beta-NaVO3 was studied in DFT-r2SCAN, where its K0 equals 37 GPa. Within r2SCAN+U, Rb8Mo3O12(AsO4) in P-1, triclinic is found to have a formation energy per atom of -2.05 eV atom⁻¹. ZnGa2GeN4 in Pmn21 was studied in DFT-HSE06, where its calculated minimum direct band gap equals 3.24 eV, its calculated energy gap including spin-orbit interaction equals 3.24 eV, its mass density equals 6.09 g/cm^3 and its E_compound − E_competing phases equals -1 meV per atom. In experiments on ZnGa2GeN4 (alloy, P63mc), the band gap is 3.02 eV. Within rev-vdW-DF2, KXe34F in P-6m2, hexagonal is found to have a mass density of 3.71 g/cm^3 and an E_compound − E_competing phases of 119 meV per atom. Within r2SCAN+rVV10, In2WO4(011) surface in P2_12_12_1, orthorhombic is found to have an IP of 5.56 eV. Ba6P2S3 in P-3m1, trigonal was studied in r2SCAN+rVV10, where its total magnetic moment per atom equals 0.00 Bohr magnetons per atom. Bi2MgTe4 in C2/m, monoclinic was studied in r2SCAN+rVV10, where its calculated energy gap equals 1.26 eV. Within r2SCAN+rVV10, As4S4 in C2/c, monoclinic is found to have a formation energy per atom of -0.16 eV atom⁻¹. As measured, it has a formation enthalpy of -33.6 kJ/mol for AsS (at 298 K, by fluorine bomb calorimetry). Within DFT-r2SCAN, Y2RuCu in Fm-3m, cubic is found to have an atomic volume of 20.1 Å3/atom. The (211) surface of Rh2ZnIn in Fm-3m was studied in r2SCAN+rVV10, where its surface energy σ equals 2.26 J m-2. Within DFT-HSE06, NaLiMgSn2Se4 in R3m, rhombohedral is found to have a calculated energy gap of 1.31 eV. Within HSEsol, AcAg16Ga8Al7Se32 in P-4 is found to have a formation energy per atom of -0.68 eV atom⁻¹. Within DFT-HSE06, HfZr2O6 in P2_1/c, monoclinic is found to have a calculated minimum direct band gap of 5.40 eV, a calculated energy gap including spin-orbit interaction of 5.39 eV, a mass density of 7.23 g/cm^3 and an E_compound − E_competing phases of 0 meV per atom. anatase HfO2 in I4_1/amd, tetragonal was studied in DFT-r2SCAN, where its elastic shear modulus equals 49 GPa and its E equals 136 GPa. As measured, HfO2 (P21/c) has a shear modulus of 109.2 GPa (powder, sonic resonance at room temperature). As measured, HfO2 (monoclinic, P21/c) has a Young's modulus of 246 GPa (ceramic, 298 K). CsSc10Te12 in P2_1/m, monoclinic was studied in DFT-r2SCAN, where its formation energy per atom equals -1.40 eV atom⁻¹. SrBiTaO4F2 in Pc, monoclinic was studied in G0W0 with spin-orbit coupling, where its calculated energy gap equals 5.46 eV.